DFT results

In the lab, Ni0.75Pd0.25 (alloy, Fm-3m) shows a saturation moment per atom of 0.59 μB.
Q: What does DFT (r2SCAN) give for Ni₃Pd intermetallic (space group P2/m)?
A: The net spin moment is 0.7 μB/atom.

Q: What does DFT (r2SCAN) give for Mg3Pt (space group P63/mmc)?
A: The net spin moment is 0.0 μB/atom.

Q: What does DFT (r2SCAN) give for KCaGd₂ScHfO₈ (space group P-42₁m) (remark: the magnetic order is undecided)?
A: The net spin moment is 0.0 μB/atom.

Task: estimate the DFT (r2SCAN) result for tungsten chromium nickel phosphide (WCrNi₂P₄) (space group Pmmn).
Answer: net spin moment 0.0 μB/atom

Task: estimate the DFT (r2SCAN) result for tantalum silver aluminum carbide (Ta₂Ag₂Al₂C) (space group P-3m1).
Answer: net spin moment 0.0 μB/atom

Task: estimate the r²SCAN+rVV10 result for manganese zirconium telluride (Mn₂ZrTe₄) (space group P2₁/m).
Answer: net spin moment 0.0 μB/atom

Task: estimate the r²SCAN+rVV10 result for CaMgSi₂N₄ (space group Pc).
Answer: net spin moment 0.0 μB/atom

Q: What does r²SCAN+rVV10 give for MgZnGe₂AsP₃ (space group P1)?
A: The net spin moment is 0.0 μB/atom.